DFT results

Task: estimate the PBEsol result for CGeMn2Y (space group Cmcm, No. 63) (collinear AFM, moments changing sign from one (100) plane to the next).
Answer: net magnetization 0.00 μB per atom

Q: What does LDA+U give for SrMn$_2$O$_3$ (space group Cmmm, No. 65)?
A: The net magnetization is 1.48 μB per atom.

Q: What does PBE give for MnIr$_3$ (space group Cmcm, No. 63)?
A: The net magnetization is 0.00 μB per atom.

Task: estimate the PBE result for a nanosheet of MnFeTe$_2$ (-1% uniaxial strain in its plane, at right angles to a shortest lattice vector).
Answer: net magnetization 0.94 μB per atom

Q: What does PBEsol give for L12 Pt$_3$Mn (spins alternating (110) planes)?
A: The net magnetization is 0.00 μB per atom.
As measured, Pt3Mn (Cu3Au type, Pm-3m) has a saturation moment per atom of 1.03 μB (77 K).

Task: estimate the RPBE result for HCrO$_2$ (space group Pm, No. 6) (+1.2% uniaxial strain along [001]).
Answer: net magnetization 0.00 μB per atom

Task: estimate the PBE result for CdVN$_2$ (space group R-3m, No. 166) (on the lattice of MnVN2).
Answer: net magnetization 0.25 μB per atom

Task: estimate the MS2 result for CrHfN$_2$ (space group P4/mmm, No. 123).
Answer: net magnetization 0.64 μB per atom

Task: estimate the MS2 result for Li$_3$Al$_2$NiO$_6$ (space group C2/m, No. 12).
Answer: net magnetization 0.08 μB per atom

Task: estimate the WC result for bcc Fe (space group Im-3m).
Answer: net magnetization 2.07 μB per atom
Experiment gives it a saturation moment per atom of 2.2 μB (bcc).

Q: What does PBE+U give for V4Mn3AgO12 (space group C2/m)?
A: The net magnetization is 0.90 μB per atom.

Task: estimate the PBE+D3(BJ) result for MoReTe4 (space group P-6m2).
Answer: net magnetization 0.09 μB per atom

Task: estimate the LDA result for Ta$_2$CrN$_3$ (space group P-62m, No. 189).
Answer: net magnetization 0.24 μB per atom

Task: estimate the PBE+U result for Co$_2$Ti$_2$O$_7$ (space group Fdd2, No. 43).
Answer: net magnetization 0.00 μB per atom

Q: What does PW91 give for CoCrGe2 (space group P21) (-3% uniaxial strain along [001])?
A: The net magnetization is 0.23 μB per atom.

Q: What does LDA give for Co$_2$PtAl$_2$ (space group I4/mmm, No. 139)?
A: The net magnetization is 0.49 μB per atom.

Task: estimate the PBE+U result for Sr$_4$Cr$_6$SO$_{16}$ (space group C2, No. 5).
Answer: net magnetization 0.00 μB per atom

Q: What does r²SCAN give for WTaIr$_2$Co$_4$ (space group Amm2, No. 38) (remark: doubtful)?
A: The net magnetization is 0.35 μB per atom.

Q: What does PBE give for Fe$_5$B$_2$Si (space group I4/mcm, No. 140) (-2.4% biaxial strain in the (001) plane, other dimensions held)?
A: The net magnetization is 1.00 μB per atom.
Experiment gives unstrained Fe5B2Si (tetragonal Cr5B3 type, I4/mcm) a saturation moment per atom of 1.133 μB (ceramic, 5 K, SQUID magnetometry).

Q: What does PBEsol give for TaZr$_2$TiO$_8$ (space group C2/m, No. 12)?
A: The net magnetization is 0.08 μB per atom.

Task: estimate the LDA result for Fe$_2$SnSi (space group P-6m2, No. 187).
Answer: net magnetization 0.60 μB per atom

Q: What does PBE give for shandite Co$_3$Sn$_2$S$_2$ (+0.5% biaxial strain in the (0001) plane)?
A: The net magnetization is 0.14 μB per atom.
In experiments on unstrained Co3Sn2S2 (R-3m), the saturation moment per atom is 0.1243 μB (powder, magnetisation).

Q: What does revTPSS give for LiCr$_3$O$_8$ (space group Pnnm, No. 58) (spins ferromagnetic)?
A: The net magnetization is 0.25 μB per atom.

Task: estimate the PBEsol result for a nanosheet of CoBr$_2$.
Answer: net magnetization 0.98 μB per atom

Task: estimate the r²SCAN result for Tl$_2$Cr$_3$VO$_8$ (space group R-3m, No. 166).
Answer: net magnetization 0.86 μB per atom

Q: What does PBE give for Fe$_7$Co$_4$Ni$_3$ (space group P4/mmm, No. 123)?
A: The net magnetization is 1.98 μB per atom.

Q: What does rVV10 give for FeTaSe$_4$ (space group P-6m2, No. 187) (spins alternating (0001) planes)?
A: The net magnetization is 0.00 μB per atom.

Task: estimate the PBE result for CoCu (space group P-6m2).
Answer: net magnetization 0.80 μB per atom

Q: What does PBEsol give for Mn (space group Im-3m, No. 229) (remark: not the ground state)?
A: The net magnetization is 0.64 μB per atom.

Task: estimate the PBE result for NiAu (space group R-3m, No. 166) (-3% biaxial strain in the (0001) plane).
Answer: net magnetization 0.20 μB per atom

Q: What does vdW-DF give for CrMnP$_2$S$_6$ (space group C2, No. 5) (+1.5% biaxial strain in the (001) plane)?
A: The net magnetization is 0.82 μB per atom.

Q: What does revPBE give for Ca$_2$CoAg (space group P4/mmm, No. 123) (-2% biaxial strain in the (001) plane)?
A: The net magnetization is 0.21 μB per atom.